Computed values

Crystal, Symmetry, Case, Theory, Remark, Result, experiment
Al2HgSiAs4, I-4, (102) surface, r2SCAN+rVV10, -, surface energy 0.79 J/m2, -
Ta2Te2O11, Imm2, -, hybrid DFT (HSE06), -, calculated least direct gap 4.54 eV, -
InRbTe2, I4/mcm, -, "the study of doping limits (r2SCAN, against HSE06's band edges)", -, n-type doping limit below the conduction-band bottom -0.11 eV, -
AgCu2VTe4, P-42m, (001) surface, r2SCAN+rVV10, may be polar, surface energy 0.57 J/m2, -
Al2BaC2, I4/mcm, -, hybrid DFT (HSE06), -, calculated band gap 1.35 eV, -
Cu2NiLa2, Cmcm, "(010) surface, no spin", DFT (r2SCAN), -, work function 2.59 eV, -
ZnNa2GeO4, I-4, -, hybrid DFT (HSE06), -, net magnetic moment 0.00 μB/atom, -
V5Ti4, I4/mmm, -, DFT (PBEsol), -, net magnetic moment 0.00 μB/atom, -
zinc-blende AlP, F-43m, -, "G0W0@r2SCAN, before the exciton", -, "calculated band gap by G0W0, before the exciton 2.65 eV", -
Mo6InLi11O24, P1, -, hybrid DFT (HSE06), -, calculated least direct gap 4.01 eV; calculated band gap with spin-orbit coupling 4.00 eV; density 3.28 g/cm³; energy above competing phases 33 meV/atom, -
Sc2Te3, Fddd, -, r2SCAN+rVV10, -, shear modulus 28 GPa; Young's modulus 69 GPa, -
Sn4ZrGaInO13, C2/m, -, hybrid DFT (HSE06), -, calculated band gap 3.35 eV, -
TiAs2O5, P-42_1m, -, hybrid DFT (HSE06), -, net magnetic moment 0.00 μB/atom, -
LuGaZrSn4O13, C2/m, -, hybrid DFT (HSE06), -, formation energy -2.21 eV/atom, -
TiPt5Si, P4/mmm, (001) surface, DFT (r2SCAN), -, surface energy 1.87 J/m2, -
Co3BeAl2, P4/mmm, -, DFT (r2SCAN), -, bulk modulus 204 GPa, -
Bi2TbO4Cl, P4/mmm, -, "the study of doping limits (r2SCAN, against HSE06's band edges)", -, n-type doping limit below the conduction-band bottom -0.73 eV; p-type doping limit above the valence-band top 0.95 eV, -
V7S8, P3121, -, hybrid DFT (HSE06), -, calculated band gap 0.77 eV, -
InMn4Cu7Ge4Se16, P1, -, hybrid DFT (HSE06), -, formation energy -0.50 eV/atom, -
Ti2ScNaSe2S4, C2/m, -, r2SCAN+rVV10, -, volume 22.6 Å³/atom, -
La2NSeF, P21/m, (11-1) surface, DFT (r2SCAN), -, surface energy 0.53 J/m2, -
MoTiZnBi2O9, C2, -, hybrid DFT (HSE06), -, calculated least direct gap 3.28 eV; calculated band gap with spin-orbit coupling 3.02 eV, -
Cd3ZnTe4, P-43m, -, r2SCAN+rVV10, -, calculated least direct gap 1.29 eV, -
ThCr2Si2-type Co2PrP2, -, -, DFT (r2SCAN), -, density 6.91 g/cm³; energy above competing phases 1 meV/atom; states at Fermi level 0.47 per eV per atom, -
SnIn2ZnN4, I-42m, (112) surface, r2SCAN+rVV10, -, surface energy 1.61 J/m2, -
AlGaO3, R3c, -, HSE06 with spin-orbit coupling, -, excess of the least direct gap over the band gap by HSE06 with spin-orbit coupling 0.08 eV; narrowing of HSE06's band gap by spin-orbit coupling 0.00 eV, -
Rh2SbTe, P-6m2, -, r2SCAN+rVV10, -, shear modulus 52 GPa; Young's modulus 140 GPa, -
VCu3O4, I-42m, -, hybrid DFT (HSE06), -, calculated band gap 1.81 eV, "optical gap 1.17 eV (roughly, at an unstated temperature, by diffuse reflectance, on a powder)"
Cu6YCa7O12Cl4, Amm2, -, r2SCAN+rVV10, -, mean surface energy of the equilibrium shape 0.57 J/m²; share of the equilibrium shape on its main form of face 68 %; flatness of the equilibrium shape 4.26; elongation of the equilibrium shape 1.01; sphericity of the equilibrium shape 0.66; formation energy of a 5 nm particle -2.200 eV per atom, -
Os3Nd2CaSi9, I4mm, -, DFT (r2SCAN), 4f moments left out, net magnetic moment 0.00 μB/atom, -
Ca6Au5Sb, Immm, (001) surface, DFT (r2SCAN), -, work function 2.84 eV, -
Na6SbP, I41/amd, (110) surface, DFT (r2SCAN), -, surface energy 0.40 J/m2, -